With PET-MAD-S 1.6 (machine-learned potential), we obtain for As₄OsRu (space group P2/m) (ε_[001] = -1.5%, uniaxial) a strain energy of 4.089 meV atom⁻¹ and a stress along the uniaxial loading direction (positive for tension) of -5.190 GPa. Calculations on brookite titanium dioxide with PBEsol yield a distance from oxygen to the furthest atom in its first coordination sphere of 2.056 Å. With PBEsol, we obtain for TaVC2 (space group P4/mmm) (remark: without LO-TO splitting) a highest phonon wavenumber at q = 0 (without LO–TO splitting) of 703 1/cm. With r2SCAN, we obtain for AsCN₄Ta₆ (space group Pm) (ε_[100] = +3%, uniaxial) a calculated bandgap of 0.00 eV. With PBE, we obtain for Al₂LaO₆Y (space group R32) ((0001) plane strained biaxially by -0.5%) a strain energy of 0.860 meV atom⁻¹ and a direction-averaged in-plane stress σip (positive for tension) of -2.251 GPa. With r2SCAN, we obtain for La₄O₉Y₂ (space group C2/m) (under an applied pressure of 10 GPa) a hole effective mass mh* harmonically averaged over directions of 1.561 m₀. With PBE+D3, we obtain for an atomically thin sheet of Cd₂Cl₆Zn (+1.2% in-plane biaxial strain) a strain energy of 1.621 meV atom⁻¹ and a mean in-plane stress (σxx + σyy)/2 (negative in compression) of 0.562 N/m. With PW91, we obtain for diamond cubic silicon (space group Fd3̄m) a V/N of 20.4 Å³ per atom. Experimentally, it has a volume of 20.02 Å³/atom (298 K, diffraction). Calculations on MoN₂W (space group P6̄m2) (P6̄m2 chemical order, 25% hetero-pairs) with PBEsol yield a V/N of 10.0 Å³ per atom. Calculations on an atomically thin sheet of PbSeO₃ (lead selenite) (+1.5% in-plane biaxial strain) with WC yield an ionisation energy of 6.00 eV. With HSE06@PBE, we obtain for ClH₂Na₂Sb (space group Pm) (under an applied pressure of 3 GPa) a calculated lowest direct bandgap of 1.568 eV. Calculations on BiSbTe₃ (space group Cm) (Cm chemical order, 41% hetero-pairs) with LAK (remark: doubtful: it includes the strain energy of another functional's geometry) yield an E_f of -0.05 eV/atom. Calculations on N₂NbTa (space group P6̄m2) ((101̄0)-plane biaxial strain: +3.6%, cell clamped out of plane) with PET-OMat-S (machine-learned potential) yield a strain energy of 61.89 meV atom⁻¹ and a direction-averaged in-plane stress σip (positive for tension) of 23.62 GPa. Calculations on IrSi (iridium monosilicide) (space group Pm3̄m) with r2SCAN yield an average DOS within approximately ±0.2 eV of the Fermi level of 1.093 states/eV per atom. Calculations on CuHfLa₂S₆ (space group Fm3̄m) with PBEsol yield an average DOS within approximately ±0.2 eV of the Fermi level of 0.292 states/eV per atom. Calculations on Ge₃Ru₄Si (space group R3) with PBEsol yield a V/N of 13.8 Å³ per atom.